Calculated properties

* SrGa5 (space group P6/mmm, hexagonal), (11-20) surface, 4.6 Å thick film: DFT (r2SCAN) (remark: doubtful) near-Fermi-level density of states (DOS, window half-width ≈ 0.2 eV) 0.382 states/eV per atom
* CdZnIn4O8 (space group C2/m, monoclinic): DFT (r2SCAN) unit cell dimension a 11.01 Å, lattice constant b 6.450 Å, length of lattice vector c 6.330 Å
* TaMo2 (space group I4/mmm, tetragonal), Fe substituting for Mo (Fe(Mo)), 1-in-18 replacement: DFT (PBEsol) energy of substitution 0.96 eV
* FeCo5 (space group P-62m, hexagonal), Pd substituting for Co (Pd(Co)) (next to 10 Co and 2 Fe), 1-in-30 replacement: DFT (r2SCAN) near-Fermi-level density of states (DOS, window half-width ≈ 0.4 eV) 0.918 states/eV per atom, spin polarization near E_F -72.78 %, net spin magnetisation per cell 65.29 μB, maximum local spin moment 2.751 μB
* Hf2TaS4Se2 (space group P3m1), neutral Ta-on-Hf antisite (next to 6 S), 36-atom cell: optB88-vdW near-Fermi-level density of states (DOS, window half-width ≈ 0.4 eV) 0.340 states/eV per atom
* Mo4Ni3 (space group Cmmm, orthorhombic), Fe substituting for Mo (Fe(Mo)) (15-fold site), 1-in-16 replacement: hybrid DFT (HSE06) (remark: doubtful: the cells may be in different spin or electronic states, so their differences needn't come from the stated change) near-Fermi-level density of states (DOS, window half-width ≈ 0.4 eV) 0.551 states/eV per atom
* Y3Ag3Ga8 (space group C2/m, monoclinic): rMS-RPBEl near-Fermi-level density of states (DOS, window half-width ≈ 0.4 eV) 0.282 states/eV per atom
* NiCuAl4 (space group P-3m1, trigonal): EAM (force field) (remark: doubtful: it relaxed to a cell whose proportions differ from the given one's by over 8%) elastic modulus C44 33.47 GPa, Poisson's ratio (Voigt–Reuss–Hill average) 0.329, aggregate compressional wave velocity V_P 5.743 km/s, speed of sound (shear waves, polycrystal) 2.900 km/s, Debye temperature (elastic) 392.5 K
* Ag2CuAlSe4 (space group I-4, tetragonal), neutral interstitial O (O(i)), 32-atom cell, chemical potentials of the pure elements: r²SCAN+D3(BJ)-ATM (remark: doubtful: it includes the strain energy of another functional's geometry) E_f -1.14 eV
* SrPb2Te3 (space group P-3m1, trigonal), (11-20) surface, 4.6 Å thick film: SevenNet-l3i5 (machine-learned potential) E_surf 0.22 J m⁻²
* LaCu10In (space group Pmmm, orthorhombic), neutral Cu vacancy (V(Cu)) (site 1 of 5), 24 atoms per supercell: SCAN+rVV10 near-Fermi-level density of states (DOS, window half-width ≈ 0.4 eV) 0.391 states/eV per atom
* PdCu3 (space group I4/mmm), (100) surface, 5.5 Å film: DFT (PBEsol) (remark: doubtful: the k-mesh, or the interpolation on it, may be too coarse) electron work function 4.76 eV
* Co2NiAgAl4 (space group Cmmm, orthorhombic): DFT (r2SCAN) near-Fermi-level density of states (DOS, window half-width ≈ 0.2 eV) 0.455 states/eV per atom
* NbW2S4Te2 (space group Cm, monoclinic), 2D form, 1-layer-thick film: rVV10 ΔE_f -0.58 eV atom⁻¹
* α-uranium disilicide: r²SCAN+SOC volume per atom 17.6 Å3/atom; vs lab value: volume 18.14 Å³/atom (diffraction)
* Tl2SnO3 (space group Pnma, orthorhombic), neutral interstitial Li (Li(i)), 48-atom cell, chemical potentials of the pure elements: PET-OMat-S (machine-learned potential) E_f -1.07 eV
* Pt3Au (space group P4/mmm, tetragonal), (1 1 0) surface, 5.9 Å thick film: hybrid DFT (HSE06) (remark: doubtful: it includes the strain energy of another functional's geometry) E_surf 1.71 J m⁻²
* MgPdAuZn5 (space group C2/m, monoclinic): PET-MAD-S 1.6 (machine-learned potential) speed of sound (shear waves, polycrystal) 1.883 km/s, Debye temperature (elastic) 252.3 K
* BaVO3Cl (space group Pnma, orthorhombic), S substituting for Cl (S(Cl)), 1-in-8 replacement: hybrid DFT (HSE06) energy of substitution 3.26 eV
* ordered Ta0.625Nb0.375C (space group R-3m, rhombohedral), N substituting for C (N(C)) (site 1 of 4), dopant: N, 12.5%: HISS near-Fermi-level density of states (DOS, window half-width ≈ 0.4 eV) 0.262 states/eV per atom
* CdHgZn6TeSe7 (space group Cm, monoclinic): DFT (PBEsol) volume per atom 24.6 Å3/atom
* Nb2Cu (space group I4/mcm, tetragonal), (1 0 0) surface, 12.5 Å thick film: r²SCAN+SOC E_surf 2.37 J m⁻²
* BaAg2GeSe4 (space group I222), Ga substituting for Ge, 1 in 4: rev-vdW-DF2 (remark: doubtful: it includes the strain energy of another functional's geometry) energy of substitution -0.71 eV
* Ru4PdSi5 (space group P4/mmm, tetragonal), (1 1 0) surface, 6.2 Å thick film: hybrid DFT (HSE06) near-Fermi-level density of states (DOS, window half-width ≈ 0.2 eV) 0.329 states/eV per atom
* IrCoGa2 (space group P4/mmm), (110) surface, 8.3 Å film: DFT (PBEsol) electron work function 5.03 eV
* magnesium orthogermanate (space group Fddd, orthorhombic), neutral O vacancy (V(O)), 28-atom cell, chemical potentials of the pure elements: hybrid DFT (HSE06) (remark: doubtful: it includes the strain energy of another functional's geometry) E_f 3.64 eV
* Sr2Sb2Te (space group I4/mmm, tetragonal), (1 0 1) surface, 8.3 Å thick film: HISS theoretical band gap E_g 0.75 eV
* La4PoTe3 (space group Pm-3m), neutral La vacancy (next to 6 Te), 32-atom cell, from the pure elements: LDA+SOC (remark: doubtful: it includes the strain energy of another functional's geometry) E_f 2.02 eV
* Fe2PtAu (space group P4/mmm, tetragonal): OFR2 theoretical band gap E_g 0.00 eV
* bismuth oxysulfide (space group Pnnm, orthorhombic), (0 0 1) surface, 5.7 Å thick film: DFT (r2SCAN) conduction band minimum below the vacuum level 4.62 eV
* WSnS4 (space group C2/m), sheet, 1 layer: r²SCAN+D3(BJ) near-Fermi-level density of states (DOS, window half-width ≈ 0.2 eV) 0.263 states/eV per atom
* HfCuSn (space group P63mc), Zr substituting for Hf, 1 in 12: r²SCAN+SOC (remark: doubtful: it includes the strain energy of another functional's geometry) energy of substitution -0.42 eV